DFT results

When tetragonal InSe (indium monoselenide) (I4/mmm, no. 139) is calculated with rVV10, the theoretical E_g is 0.00 eV. In the lab, InSe (phase not stated) shows a band gap of 1.2 eV. When monoclinic AlB3Sb4 (Cm, no. 8) is calculated with PBEsol, the theoretical E_g is 0.00 eV. We ran HSE06 on tetragonal Ca2CdZnTe4 (I-4, no. 82) and found that its theoretical E_g is 2.81 eV. We ran TASK on orthorhombic Ba2MgSe3 (Immm, no. 71) and found that its theoretical E_g is 3.40 eV. When low cristobalite (silica) is calculated with PBEsol, the theoretical E_g is 5.55 eV. Experimentally, SiO2 (amorphous, fused silica) has a band gap of 9.0 eV (298 K). When TiZr3SSe7 (P3m1) (+1% biaxial strain in the (0001) plane, other dimensions held) is calculated with HSE06+D3, the theoretical E_g is 0.83 eV. We ran PBEsol on monoclinic La2AgSn3 (Cm, no. 8) and found that its theoretical E_g is 0.00 eV. We ran GW (G0W0@r²SCAN) on ZnPSe2S (P-1) and found that its theoretical E_g is 2.79 eV. We ran HLE17 on rhombohedral PdAu2Zn2 (R-3m, no. 166) (-0.5% biaxial strain in the (0001) plane) and found that its theoretical E_g is 0.00 eV. When cubic Ru2AlSi (Fm-3m, no. 225) (+1% uniaxial strain along [110], other dimensions held) is calculated with mTASK, the theoretical E_g is 0.00 eV. We ran HSE06 on tetragonal BaAgGa3 (I-4m2, no. 119) and found that its theoretical E_g is 0.00 eV. When Mg3Nb2O8 (C2/m) (-4.5% uniaxial strain along [001], other dimensions held) is calculated with HSE06, the theoretical E_g is 6.15 eV. We ran LDA on trigonal MgCd2S2Te (P3m1, no. 156) (+4.5% biaxial strain in the (0001) plane, other dimensions held) and found that its theoretical E_g is 0.20 eV. We ran HSE06 on γ-TaNO (-4.5% uniaxial strain along [001]) and found that its theoretical E_g is 3.44 eV. Measurements on unstrained TaNO (C2/m) find a band gap of 2.03 eV (powder, optical). We ran LDA on trigonal Zr3S5Te (P31m, no. 157) and found that its theoretical E_g is 0.21 eV. We ran HLE17 on rhombohedral NaLuO2 (R3m, no. 160) and found that its theoretical E_g is 5.31 eV.